Formula & Space group & Method & Volume [Å³ per atom] & experiment \\
\hline
MgRuO4 & I41/a & r2SCAN meta-GGA & 10.6 & - \\
Hf2AlSi2 & Immm & r2SCAN meta-GGA & 16.6 & - \\
Mg3Au2Zn2 & Cmmm & GGA-PBEsol & 16.9 & - \\
Cs2Al2P2S & C2/m & r2SCAN meta-GGA & 28.0 & - \\
ScHfAu4 & P4/mmm & r2SCAN+D3(BJ) & 18.0 & - \\
Mg3SiTe & Pm-3m & PET-OMAD-S (machine-learned potential) & 25.0 & - \\
SrTl2S2 & R-3m & r2SCAN+rVV10 & 29.0 & - \\
AgAs2 & P21/c & PET-OMAD-S+D3(BJ) (machine-learned potential) & 20.8 & - \\
Th2NAsO & P2/m & GGA-PBEsol & 19.4 & - \\
CdSe & P42/mnm & GGA-PBEsol & 29.7 & CdSe (P63mc): volume 28.05 Å³/atom (diffraction) \\
FrCuO & Cmcm & r2SCAN+D4 & 26.6 & - \\
AlIn3SbTe3 & Immm & GGA-PBEsol & 27.6 & - \\